DFT results

crystal, symmetry, case, measured, method, remark, result
AlInPAs, R3m, +1.6% biaxial strain in the (11-20) plane, -, GFN1-xTB (tight binding), -, volume 24.1 Å³/atom
GST124, R3m, -, -, LDA, -, volume 29.8 Å³/atom
indium nitride, -, -, volume = 15.39 Å³/atom (diffraction), PET-OMAD-S (machine-learned potential), -, volume 15.5 Å³/atom
La3Al3N2O6, Cm, +2.4% uniaxial strain along [001], -, PBEsol, -, electron effective mass 0.46 m_e
Ag3Cu2NiSn2, R3m, at 4 GPa, -, LDA, -, volume 15.1 Å³/atom
ordered Ba0.5Sr0.5PbO3, Pmma, "Pmma ordering, 33% unlike pairs", -, LDA, -, energy relative to the Imm2 order 3.463 meV/atom
thallium gallium disulfide, -, "2D sheet, +2% in-plane biaxial strain", -, PET-MAD-S 1.6 (machine-learned potential), -, lowest optical phonon at the zone centre (negative if imaginary) 46.75 cm⁻¹
ordered TiMoSe0.5Te3.5, P3m1, -, -, LDA, -, density of states within about 0.4 eV of the Fermi level 0.459 states/eV per atom
niobium carbide, Fm-3m, at the lattice parameters of VC, "unstrained NbC (NaCl type, Fm-3m): bulk modulus = 311 GPa", PBEsol, -, bulk modulus 758 GPa
TiSi4C5, R3m, -, -, PBE, -, electron effective mass 0.54 m_e
BAlAsN, P3m1, -, -, LDA, without LO-TO splitting, highest zone-center phonon 876 cm-1
In4N3P, P-43m, -, -, PET-OMAD-S (machine-learned potential), -, lowest optical phonon at the zone centre (negative if imaginary) 88.23 cm⁻¹
AlB5N3Sb3, C2, -, -, PBEsol, -, calculated smallest direct gap 0.839 eV
ordered In0.5Al1.5O3, R-3, "R-3 ordering, 12% unlike pairs", -, PBE, -, density 4.935 g/cm³; mean distance to the nearest neighbour 1.904 Å; lattice constant a 4.984 Å; lattice constant c 27.38 Å
Ag, Fm-3m, -, -, WC+SOC, -, mean Fermi velocity 14.16 10⁵ m/s
Hf2ZrRuN4, Pmmm, at the lattice parameters of Hf2TiRuN4, -, PBEsol, -, density of states within about 0.2 eV of the Fermi level 0.342 states/eV per atom